Calculated properties

C14H6N6Se (No. 2) by r2SCAN+D4 => incompressibility 12 GPa
germanium(II) selenide (No. 166) by r2SCAN+rVV10 => incompressibility 33 GPa; vs observed: GeSe (Pnma): bulk modulus = 37.9 GPa
ScVN2 (No. 227) by PBEsol => incompressibility 265 GPa
TaFeSi (No. 62) by r2SCAN => incompressibility 196 GPa
Cs8Cu6ReF18 (No. 225) by r2SCAN+U => incompressibility 7 GPa
MoAgAsS (No. 186) by r2SCAN+rVV10 => incompressibility 104 GPa
calcium orthosilicate (No. 7) by r2SCAN => incompressibility 41 GPa; vs observed: Ca2SiO4 (P21/c): bulk modulus = 103 GPa (powder)
SrGe4 (No. 11) by r2SCAN+rVV10 => incompressibility 45 GPa
tungstyl chloride (No. 26) by r2SCAN+U+rVV10 => incompressibility 34 GPa
CrTa18Nb4WS16 (No. 6) by r2SCAN+rVV10 => incompressibility 131 GPa
Ti3NbFe6Sb4 (No. 35) by r2SCAN => incompressibility 129 GPa
AgAsO3 (No. 15) by r2SCAN => incompressibility 49 GPa
LiScSn (F-43m) by r2SCAN => incompressibility 56 GPa
NiGa2Nb8Te8 (I222) by r2SCAN+rVV10 => incompressibility 40 GPa
BeSc3C2F3 (No. 186) by r2SCAN => incompressibility 92 GPa
Ti4B2N (No. 31) by r2SCAN => incompressibility 210 GPa
magnesium germanium nitride (No. 166) by r2SCAN => incompressibility 209 GPa
Ni2Mo2Cl11 (P-1) by r2SCAN+U+rVV10 => incompressibility 14 GPa
Ni6O5F2 (No. 166) by r2SCAN+U+rVV10 => incompressibility 111 GPa
TaMn2GeC2 (No. 194) by r2SCAN => incompressibility 134 GPa
PdV2S4 (No. 12) by r2SCAN => incompressibility 86 GPa
Cu2FeS3 (No. 44) by r2SCAN => incompressibility 84 GPa
TiW3Mn4 (P-4m2) by r2SCAN => incompressibility 130 GPa
zinc tin antimonide (No. 112) by r2SCAN+rVV10 => incompressibility 50 GPa; vs observed: ZnSnSb2 (I-42d): bulk modulus = 52.6 GPa (polycrystal, from pulse-echo speeds of sound extrapolated to zero porosity)
FePtGe2 (Pmc21) by r2SCAN => incompressibility 135 GPa
LuFe10Ge2 (Immm) by r2SCAN => incompressibility 142 GPa
Hf2TiNbGa2 (No. 115) by r2SCAN => incompressibility 134 GPa
CoMn4FeN4 (Cmmm) by r2SCAN => incompressibility 146 GPa
Cu3InO6 (No. 65) by r2SCAN+U => incompressibility 187 GPa
Nb2Se (No. 12) by r2SCAN => incompressibility 128 GPa
BeCdSn2As4 (No. 121) by r2SCAN+rVV10 => incompressibility 65 GPa
FeInTh2PO5 (No. 129) by r2SCAN => incompressibility 133 GPa